Computed values

rev-vdW-DF2 run on hexagonal GeSb₄Te₇, -0.5% uniaxial strain along [0001] finished: lattice constant a = 4.315 Å, lattice constant c = 23.50 Å, density = 6.364 g/cm³, mean distance to the nearest neighbour = 3.033 Å, shortest distance from Sb to its first shell of neighbours = 3.025 Å, longest distance from Sb to its first shell of neighbours = 3.193 Å; vs experiment: unstrained GeSb4Te7 (hexagonal, P-3m1): a = 4.21, c = 23.65 Å; unstrained GeSb4Te7 (trigonal, P-3m1): density = 6.503 g/cm³ (calculated from lattice parameters)
PBEsol run on InYBa₂Se₅ in Cmc2₁, -1% biaxial strain in the (001) plane finished: volume = 28.6 Å³/atom; vs experiment: unstrained InYBa2Se5 (Cmc21): volume = 29.37 Å³/atom (153 K, diffraction)
PBEsol run on Zn₅CdMg₂O₈ in R3m (remark: doubtful: the gap is so narrow that the bands may be inverted) finished: hole mass (harmonic mean over directions) = 0.653 m_e
PBE+D3 run on Ga₃InAs₂Sb₂ in Cmm2 finished: volume = 28.0 Å³/atom
r2SCAN+rVV10 run on MoWNb₂S₈ in Cm, -4.5% uniaxial strain along [001] (remark: doubtful) finished: density of states within about 0.4 eV of the Fermi level = 0.425 states/eV per atom
PBEsol run on 18H-SiC in P3m1 finished: calculated band gap = 1.88 eV; vs experiment: SiC (6H, P63mc): band gap = 3.02 eV
PBEsol run on CdPd₂Pt in C2/m, +1.5% biaxial strain in the (100) plane finished: volume = 15.9 Å³/atom
PBEsol run on Sr2RuNbO6 in I4/m, +1.6% biaxial strain in the (001) plane finished: lattice constant a = 5.666 Å, lattice constant c = 7.869 Å, density = 6.117 g/cm³, mean distance to the nearest neighbour = 2.122 Å, shortest distance from Ru to its first shell of neighbours = 1.977 Å, longest distance from Ru to its first shell of neighbours = 2.022 Å
r²SCAN run on PdCo₂Fe in P4/mmm finished: net moment = 1.75 μB/atom
PBE run on Al₉Co₃Nd₂ in Cmcm finished: lattice constant a = 12.86 Å, lattice constant b = 7.544 Å, lattice constant c = 9.483 Å
SCAN run on shandite-type Pb₂Rh₃S₂ finished: density of states within about 0.2 eV of the Fermi level = 0.490 states/eV per atom
PBEsol run on brownmillerite Fe₂Sr₂O₅ in Ima2, no spin finished: density of states within about 0.4 eV of the Fermi level = 1.007 states/eV per atom, energy relative to the ferromagnetic start = 639.3 meV per Fe atom
PBEsol run on bcc V finished: bulk modulus = 198 GPa; vs experiment: bulk modulus = 155 GPa (bcc)
PBE run on VZrSr₂O₆ in P4/mmm, +4.5% biaxial strain in the (001) plane finished: density of states at the Fermi level = 0.287 states/eV per atom, spin polarisation near the Fermi level = 100 %, largest spin moment on one atom = 0.807 μB, energy relative to the unstrained cell = 49.25 meV/atom, mean in-plane stress, positive in tension = 12.32 GPa
HSE06@PBE run on Ga3AlAs4 in Cm, +1% biaxial strain in the (001) plane, other dimensions held finished: calculated band gap = 1.32 eV; vs experiment: Ga0.75Al0.25As (alloy, F-43m): band gap = 1.81 eV (film, 300 K, direct, reflectivity)
GW (G₀W₀@PBE) run on rock-salt BaTe in Fm-3m, +2.4% uniaxial strain along [001] finished: calculated smallest direct gap = 2.883 eV
PBE run on Mg2AsI in R3m finished: bulk modulus = 16 GPa
LDA run on Cd₃Br₄Cl₂ in P-1, -2.4% biaxial strain in the (100) plane finished: volume = 25.6 Å³/atom
PET-OMAD-S (machine-learned potential) run on W₂AlLiO₈ in P2, -2.25% biaxial strain in the (100) plane finished: energy relative to the unstrained cell = 9.209 meV/atom, mean in-plane stress, positive in tension = -6.451 GPa
PBEsol run on VYO₃ in Imma, -2% uniaxial strain along [010] finished: volume = 10.9 Å³/atom; vs experiment: unstrained VYO3 (Pnma): volume = 11.14 Å³/atom (diffraction)
PW91 run on SnTiCaSrO₆ in Pmmm (remark: doubtful) finished: hole mass (harmonic mean over directions) = 1.148 m_e
LDA run on NbV₂N₃ in P-6, +1.5% biaxial strain in the (0001) plane finished: density of states within about 0.2 eV of the Fermi level = 0.263 states/eV per atom, energy relative to the unstrained cell = 9.293 meV/atom, mean in-plane stress, positive in tension = 10.41 GPa
LDA run on Tl₂TeCl₆ in Fm-3m, +1.5% biaxial strain in the (001) plane finished: density = 5.372 g/cm³, mean distance to the nearest neighbour = 2.712 Å, shortest distance from Te to its first shell of neighbours = 2.500 Å, longest distance from Te to its first shell of neighbours = 2.513 Å, strain normal to the (001) plane = -1.745 %
r²SCAN run on KCu4Se3 in P4/mmm, +2.4% uniaxial strain along [100] finished: lattice constant c = 9.698 Å, density = 5.616 g/cm³, mean distance to the nearest neighbour = 2.563 Å, shortest distance from Cu to its first shell of neighbours = 2.417 Å, longest distance from Cu to its first shell of neighbours = 2.844 Å, mean transverse strain = -0.704 %; vs experiment: unstrained KCu4Se3 (P4/mmm): a = 4.018, c = 9.72 Å